Computed values

We ran PBE+D3 on Er2CdS4 [Fd-3m, no. 227] and found that its lattice constant a is 11.094 Å. When Er2CdS4 (Fd-3m) is measured, a = 11.135 Å (spinel). When skutterudite cobalt triarsenide is calculated with BLYP, the isotropic shear modulus is 74.2 GPa, the isotropic Young's modulus is 176 GPa, the isotropic Poisson's ratio is 0.185, the elastic constant C11 is 204 GPa, the elastic constant C12 is 37.4 GPa and the elastic constant C13 is 37.4 GPa. We ran PBE on GdRh2Si2 [I4/mmm, no. 139] and found that its lattice constant a is 4.071 Å and its lattice constant c is 10.061 Å. In experiments on GdRh2Si2 (I4/mmm), a = 4.042, c = 9.986 Å (ThCr2Si2-type tetragonal, powder X-ray diffraction). We ran r2SCAN+rVV10 on cubic aluminum antimonide and found that its longitudinal speed of sound is 4.87 km/s, its transverse speed of sound is 2.76 km/s and its Debye temperature is 295 K. In experiments on it, the longitudinal speed of sound is 4.91 km/s, the transverse speed of sound is 2.84 km/s and the Debye temperature is 292 K (zincblende, 300 K). We ran revTPSS on U3Si (triuranium silicide) [I4/mcm, no. 140] and found that its volume is 18.4 Å³ per atom. As measured, U3Si (I4/mcm) has a volume of 19.77 Å³/atom (diffraction). When KOH [P21/c] is calculated with r2SCAN+rVV10, the formation energy is -1.48 eV per atom. Measurements on KOH (P21/m) find a formation enthalpy of -425 kJ/mol (298 K). When rock-salt lanthanum phosphide [Fm-3m, no. 225] is calculated with PBE+D3, the volume is 26.8 Å³ per atom. As measured, it has a volume of 27.34 Å³/atom (diffraction). When orthorhombic heptachromium tricarbide is calculated with PET-OMat (a learned potential that was trained on PBE), at its own relaxed structure and not DFT's, the formation energy is -0.13 eV per atom. Measurements on Cr7C3 (Pnma) find a formation enthalpy of -149.2 kJ/mol, or -0.1546 eV/atom (298 K, adiabatic oxygen combustion calorimetry).